{"compound": "lanthanum scandium gallium oxide (La2ScGaO6)", "space_group": "P4/mmm", "method": "PBEsol", "atomic volume [A^3/atom]": 12}
{"compound": "MgCNi3", "space_group": "Pm-3m", "system": "ε_biax = -2.4% in the (001) plane", "method": "PBEsol", "atomic volume [A^3/atom]": 10}
{"compound": "Sr6N2BiP", "space_group": "Fm-3m", "method": "PET-OMAD-S (machine-learned potential)", "atomic volume [A^3/atom]": 26}
{"compound": "CdHgTe2", "space_group": "P3m1", "system": "at 4 GPa", "method": "LDA", "atomic volume [A^3/atom]": 31}
{"compound": "In4AlP4As", "space_group": "Cm", "method": "SevenNet-0 (machine-learned potential)", "atomic volume [A^3/atom]": 26}
{"compound": "Cd2SnGeO6", "space_group": "R3", "method": "PBE", "atomic volume [A^3/atom]": 13}
{"compound": "indium nitride (InN)", "system": "ε_biax = -0.75% in the (0001) plane", "lab value": "unstrained InN (P63mc): volume 15.39 Å³/atom (diffraction)", "method": "PBE", "atomic volume [A^3/atom]": 16}
{"compound": "Ti2Nb3N5", "space_group": "P-6m2", "method": "LDA", "atomic volume [A^3/atom]": 10}